First-principles data

KTlSeS (Ima2) | LDA | V/N 26 Å³/atom
hexagonal Pd2Ge (P-62m, no. 189), +2% biaxial strain in the (0001) plane | HISS | V/N 15 Å³/atom
VPtAl2 (P4/mmm) | SCAN | V/N 14 Å³/atom
CuAgZnGeS4 (I-4) | PBEsol+D3(BJ) | V/N 19 Å³/atom
tetragonal In2NAs (P-4m2, no. 115), -0.8% biaxial strain in the (001) plane | LDA | V/N 21 Å³/atom
Cd2Hg3SSe4 (R3m) | Hartree-Fock+SOC | V/N 30 Å³/atom
cubic ordered Mg0.75Hg0.25Te (P-43m, no. 215), -1.5% uniaxial strain along [001] | r2SCAN | V/N 34 Å³/atom
BeSe (P42/mnm), -2% uniaxial strain along [001] | GFN1-xTB (tight binding) | V/N 18 Å³/atom
monoclinic ordered BaAuAgSn1.5Ge0.5 (C2, no. 5) | HISS+SOC | V/N 25 Å³/atom
orthorhombic Mn2VTa3Ti4 (Amm2, no. 38) | MACE-MPA-0 (machine-learned potential) | V/N 15 Å³/atom
hexagonal ZrYB4 (P6/mmm, no. 191), 1 + 1 superlattice | MACE-MPA-0 (machine-learned potential) | V/N 11 Å³/atom
Sr2CoIrIn4 (Amm2) | HSE06 | V/N 24 Å³/atom
tetragonal As3S3O2 (I4/mmm, no. 139) | rVV10 | V/N 17 Å³/atom
trigonal ordered Sn2ZnS1.5Se1.5 (P3m1, no. 156) | AM05+U | V/N 30 Å³/atom
Mg2Y3Sc (P4/mmm), -1.5% uniaxial strain along [100] | PET-OMAD-S (machine-learned potential) | V/N 27 Å³/atom
cubic Ir2HfMg (Fm-3m, no. 225) | PET-OMAD-S (machine-learned potential) | V/N 16 Å³/atom
AlB2-type TiB2 (P6/mmm) | HISS | V/N 8 Å³/atom [measured: volume 8.59 Å³/atom (diffraction)]
cubic InZnIrZr (F-43m, no. 216), +1% uniaxial strain along [110] | optB88-vdW | V/N 18 Å³/atom
tetragonal PbZnAg2S4 (I-4, no. 82), -1.5% biaxial strain in the (001) plane | PET-OMat-S (machine-learned potential) | V/N 24 Å³/atom
cubic PtMoVTi (F-43m, no. 216) | LDA | V/N 14 Å³/atom
BaSrAsI (R3m), -0.8% biaxial strain in the (11-20) plane | vdW-DF2 | V/N 41 Å³/atom
tetragonal ordered CuIn0.5Ga0.5Te2 (I-4, no. 82), at 8 GPa | HSEsol | V/N 25 Å³/atom
zinc blende ZnTe, +1.5% biaxial strain in the (111) plane | MS2 | V/N 28 Å³/atom [measured: unstrained ZnTe (F-43m): volume 28.08 Å³/atom (diffraction)]
trigonal Al2GaP3 (P3m1, no. 156), at 0.5 GPa | LDA | V/N 20 Å³/atom